Simulation summary

Q: What does r2SCAN+SOC give for Al_As (site 2 of 2) in Sc8As3Se4 (#12) (1 out of 6) (remark: doubtful: it includes the strain energy of another functional's geometry)?
A: The ΔE_sub is 3.29 eV.

Q: What does r2SCAN+rVV10 give for Sn_Te in PtTe (#166) (1 out of 14) (remark: doubtful)?
A: The ΔE_sub is 0.26 eV.

Task: estimate the GGA-PBEsol result for a neutral Fe-on-Ni antisite (14-fold site) in YFe4Ni8 (C2/m) (26-atom cell) (remark: doubtful: it relaxed to a cell whose proportions differ from the given one's by over 8%).
Answer: electronic DOS in a window of about ±0.4 eV centered on the Fermi energy 1.064 states/eV per atom, spin polarization ratio near the Fermi energy -43.67 %, total spin magnetic moment of the cell 28.35 μ_B and largest atomic spin magnetic moment 2.641 μ_B

Q: What does MACE-MPA-0 (machine-learned potential) give for RhBi4 (#125)?
A: The stiffness matrix element C44 is 5.29 GPa, the Hill-averaged Poisson ratio is 0.380, the longitudinal sound speed in the polycrystalline material is 2.612 km s⁻¹, the speed of sound (shear waves, polycrystal) is 1.150 km s⁻¹ and the θD^el is 127.1 K.

Task: estimate the LDA result for TiMo4S8Se2 (Cm) (remark: doubtful: it includes the strain energy of another functional's geometry).
Answer: E_form -1.06 eV per atom

Q: What does r2SCANh give for a neutral In-on-I antisite (site 1 of 3) in TlIn4I5 (R-3m) (30-atom cell)?
A: The theoretical widest gap in the density of states around EF is 0.565 eV, the total spin magnetic moment of the cell is 2 μ_B and the largest atomic spin magnetic moment is 0.270 μ_B.

Q: What does HSE give for EuPtGe3 (I4mm)?
A: The magnetization M is 1.38 μB per atom.
Experimentally, it has a saturation moment per atom of 1.3 μB (BaNiSn3-type tetragonal, single crystal, in a saturating field, 1.85 K, magnetisation).

Q: What does HSE give for a neutral Sn-on-Bi antisite in Ba2SnBiO6 (Fm-3m) (40-atom cell, from the pure elements) (remark: doubtful: it includes the strain energy of another functional's geometry)?
A: The defect formation energy is -2.41 eV.